Experimentally, LiCuO (I4/mmm) has a formation enthalpy of -391.9 kJ/mol, or -1.354 eV/atom (powder, 298 K, oxide melt drop solution calorimetry). When LiCuO (space group Cmme) is calculated with LDA (remark: doubtful: it includes the strain energy of another functional's geometry), the formation energy from the elements is -1.16 eV per atom.

We ran PBEsol on Al2GaBN4 (space group No. 1) (remark: doubtful: it includes the strain energy of another functional's geometry) and found that its formation energy from the elements is -1.00 eV per atom.

When BiRbNa2I6 (space group No. 225) is calculated with PBEsol, the formation energy from the elements is -0.93 eV per atom.

We ran PBE on V9Co2As4 (space group P4/mbm) and found that its formation energy from the elements is -0.25 eV per atom.

When SnCo2PO7 (space group No. 8) is calculated with PBE+U, the formation energy from the elements is -1.92 eV per atom.

When In3SrNaP4 (space group No. 215) is calculated with RPBE+D3, the formation energy from the elements is -0.34 eV per atom.

When Mn2PtFe (space group No. 216) is calculated with MACE-MPA-0 (machine-learned potential), the formation energy from the elements is -0.06 eV per atom.

When NiMnCa2O5 (space group No. 46) is calculated with PBE+U, the formation energy from the elements is -2.36 eV per atom.

We ran AM05 on W2HfN3 (space group No. 10) (remark: doubtful: it includes the strain energy of another functional's geometry) and found that its formation energy from the elements is -0.49 eV per atom.

When TaNbN2 (space group P-6) is calculated with PBE (remark: doubtful: it includes the strain energy of another functional's geometry), the formation energy from the elements is -1.18 eV per atom.

When Sn7Ge2Si7 (space group No. 156) is calculated with TPSS (remark: doubtful: it includes the strain energy of another functional's geometry), the formation energy from the elements is 0.17 eV per atom.

We ran PBE on CuAgSc2 (space group No. 99) (remark: doubtful: it includes the strain energy of another functional's geometry) and found that its formation energy from the elements is -0.15 eV per atom.

We ran SCAN on HfTiCoSi2 (space group I-4m2) (remark: doubtful: it includes the strain energy of another functional's geometry) and found that its formation energy from the elements is -0.52 eV per atom.

When NbWHfC3 (space group No. 156) is calculated with PBEsol (remark: doubtful: it includes the strain energy of another functional's geometry), the formation energy from the elements is -0.53 eV per atom.

We ran r²SCAN on CoVSi (space group No. 216) (remark: doubtful: it includes the strain energy of another functional's geometry) and found that its formation energy from the elements is -0.54 eV per atom.

When InY2N3 (space group No. 15) is calculated with PBE, the formation energy from the elements is -1.04 eV per atom.

When AgCu4Al5 (space group C2/m) is calculated with PBE, the formation energy from the elements is -0.17 eV per atom.

We ran PBE on Mn4SiP8 (space group No. 88) and found that its formation energy from the elements is -0.14 eV per atom.

We ran LDA on InGaO3 (space group No. 161) (remark: doubtful: it includes the strain energy of another functional's geometry) and found that its formation energy from the elements is -2.01 eV per atom.

We ran LDA on As2PBr (space group P3m1) (remark: doubtful: it includes the strain energy of another functional's geometry) and found that its formation energy from the elements is -0.11 eV per atom.

When hafnium digermanide (space group No. 70) is calculated with PET-OMAD-S (machine-learned potential), the formation energy from the elements is -0.54 eV per atom.

When Ti2PbSrO6 (space group No. 25) is calculated with LAK (remark: doubtful: it includes the strain energy of another functional's geometry), the formation energy from the elements is -3.08 eV per atom.

In the lab, AlSb (zincblende, F-43m) shows a formation enthalpy of -50.4 kJ/mol (298.15 K). We ran LDA on aluminum antimonide (space group No. 205) and found that its formation energy from the elements is -0.06 eV per atom.

When Ba2SnTiO6 (space group P4/mmm) (started as P4/mmm) is calculated with PBEsol (remark: doubtful: it includes the strain energy of another functional's geometry), the formation energy from the elements is -2.76 eV per atom.

We ran MACE-MPA-0 (machine-learned potential) on Al2PtIr (space group No. 123) and found that its formation energy from the elements is -0.94 eV per atom.

When WBaSb2 (space group No. 139) is calculated with revTPSS (remark: doubtful: it includes the strain energy of another functional's geometry), the formation energy from the elements is -0.25 eV per atom.

We ran PBE+D3(BJ) on GaB3N3As (space group No. 25) and found that its formation energy from the elements is 0.08 eV per atom.

When Pd2BaCTe (space group No. 99) is calculated with PET-MAD-S 1.6 (machine-learned potential), the formation energy from the elements is -0.15 eV per atom.

When ReTaS2Se2 (space group No. 156) is calculated with LDA (remark: doubtful: it includes the strain energy of another functional's geometry), the formation energy from the elements is -0.69 eV per atom.

We ran SCAN on TaCrCN (space group R3m) (remark: doubtful: it includes the strain energy of another functional's geometry) and found that its formation energy from the elements is -0.69 eV per atom.

When ScLi (space group No. 99) is calculated with PBEsol, the formation energy from the elements is 0.12 eV per atom.

When Al2Se2ClBr (space group Pmm2) is calculated with r²SCAN (remark: doubtful: it includes the strain energy of another functional's geometry), the formation energy from the elements is -1.19 eV per atom.